First-principles data

Within DFT-PBE, orthorhombic Al5 Ni2 Y1 (space group Immm) is found to have a magnetic moment of 0.00 Bohr magnetons per atom.
Within DFT-PBE, rock-salt LaO (space group Fm-3m) is found to have a mean atomic volume of 17.2 Å^3/atom.
orthorhombic Cr2 Fe1 Se5 (space group Cmcm) was studied in DFT-PBEsol, where its magnetic moment equals 0.00 Bohr magnetons per atom.
rhombohedral Cr1 F3 (space group R-3) was studied in r2SCAN+U, where its crystal density equals 3.46 g cm⁻³ and its energy above the convex hull of competing phases equals 92 meV/atom. In the lab, Cr1 F3 (rhombohedral, R-3c) shows a density of 3.78 g/cm³ (specific gravity).
monoclinic As2 F2 Ge1 O4 (space group C2/c) was studied in DFT-PBE, where its calculated band gap Eg equals 4.62 eV.
monoclinic I3 S3 Sb1 Sc2 (space group P2_1/m) was studied in DFT-HSE06, where its calculated smallest direct gap equals 2.31 eV.
Within DFT-PBE, hexagonal Mg3 Pd1 (space group P6_3/mmc) is found to have a mean atomic volume of 19.8 Å^3/atom. In experiments on Mg3 Pd1 (P63cm), the volume is 19.39 Å³/atom (293 K, diffraction).
Within r2SCAN+rVV10, tetragonal Ge2 Ni11 Te4 (space group P4mm) is found to have a calculated band gap Eg of 0.00 eV.
Within r2SCAN+rVV10, triclinic F1 La3 Mo4 O16 (space group P-1) is found to have a magnetic moment of 0.00 Bohr magnetons per atom.
Within DFT-HSE06, NaLi3(SO4)2 (space group C2) is found to have a calculated smallest direct gap of 7.78 eV and a crystal density of 2.51 g cm⁻³.
BaHgO2 (space group C2/m) was studied in DFT-r2SCAN, where its electronic contribution to the dielectric constant from r2SCAN equals 3.79.
tetragonal Ba1 Li2 O4 Si1 (space group I-42m) was studied in DFT-r2SCAN, where its enthalpy of formation equals -2.82 eV atom⁻¹.
Within G0W0@r2SCAN, MgI2 (space group Fd-3m) is found to have a calculated difference between the direct and fundamental G0W0 band gaps without excitonic effects of 0.00 eV.
tetragonal Co1 O6 Sb2 (space group P4_2/mnm) was studied in DFT-r2SCAN, where its highest magnetic moment on any atom equals 2.56 Bohr magnetons, its magnetization equals 0.00 T and its energy by which FM order is favored over the best competing order equals -6 meV per magnetic atom. Experimentally, it has an ordered moment of 3.3 μB (for Co, give or take 0.2, extrapolated to 0 K, by neutron diffraction).
Within r2SCAN+rVV10, rhombohedral Cd1 Pb1 S2 (space group R-3m) is found to have an enthalpy of formation of -0.69 eV atom⁻¹.
Within r2SCAN+rVV10, rhombohedral Lu1 Mg3 Rb1 Se5 (space group R3m) is found to have a magnetic moment of 0.00 Bohr magnetons per atom.